formula, symmetry, functional, cell volume per atom [Å³/atom], expt.
Rb6BaI8, Fm-3m, r2SCAN+rVV10, 51.8, -
PdPtSn, P63/mmc, DFT-r2SCAN, 17.0, -
Na4BaPd3F12, #204, DFT-r2SCAN, 13.6, -
Na4GaIr3S8, R-3m, DFT-r2SCAN, 18.0, -
PbPaF7, P21/m, DFT-r2SCAN, 15.0, -
Hg2BF4, Cm, r2SCAN+rVV10, 18.2, -
PuRu2SiC, #63, DFT-r2SCAN, 15.2, -
KTlHgCl4, #11, r2SCAN+rVV10, 29.7, -
BYF, #123, DFT-r2SCAN, 16.7, -
BiCuF6, #225, DFT-r2SCAN, 17.3, -
LaPdAu, P-62m, DFT-r2SCAN, 22.5, -
AlC4N2H4Br3, #15, r2SCAN+rVV10, 15.0, "volume = 15.39 Å³/atom (123 K, diffraction)"
YRhIn4Ga, #123, DFT-r2SCAN, 21.9, -
BaAg2GeSe2S2, #5, r2SCAN+rVV10, 24.7, -
magnesium titanate, #2, DFT-r2SCAN, 14.2, MgTiO3 (R-3): volume = 10.25 Å³/atom (diffraction)
Dy2Y2BICl4, #12, r2SCAN+rVV10, 26.3, -